| crystal | space group | experiment | functional | remark | result |
|---|---|---|---|---|---|
| MgZn3O4 | P-4m2 | - | PET-OMat-S (machine-learned potential) | - | directionally averaged lattice thermal conductivity κL at room temperature 29.70 W m⁻¹ K⁻¹; κph(300 K) perpendicular to the c axis 30.79 W m⁻¹ K⁻¹; c-axis component of the lattice thermal conductivity tensor at room temperature 27.54 W m⁻¹ K⁻¹; isotropic average of the lattice thermal conductivity tensor at room temperature in the absence of isotopic disorder 31.81 W m⁻¹ K⁻¹ |
| ZrSc3In2Al2 | I4mm | - | MS-B86bl | - | heat of formation -0.4 eV atom⁻¹ |
| Ti2N | P-31m, no. 162 | Ti2N (P42/mnm): formation enthalpy -397.4 kJ/mol (handbook value quoted as experimental) | HSE06 | doubtful: it includes the strain energy of another functional's geometry | heat of formation -1.4 eV atom⁻¹ |
| Mg5PdIn | P4/mmm, no. 123 | - | SG4 | - | density of electronic states g(E) within roughly 0.2 eV on either side of the Fermi level 0.335 states/eV per atom |
| Ba2MgO2Cl2 | C2/m | - | PBEsol | - | heat of formation -2.6 eV atom⁻¹ |
| LuPd2Ge2 | I4/mmm, no. 139 | - | OFR2 | - | density of electronic states g(E) within roughly 0.2 eV on either side of the Fermi level 0.505 states/eV per atom |
| TiV4W | F-43m, no. 216 | - | PBEsol | - | density of electronic states g(E) within roughly 0.2 eV on either side of the Fermi level 1.504 states/eV per atom |
| Mo2W3C5 | Amm2, no. 38 | - | PBEsol | - | electrical resistivity at 300 K 10 uOhm cm |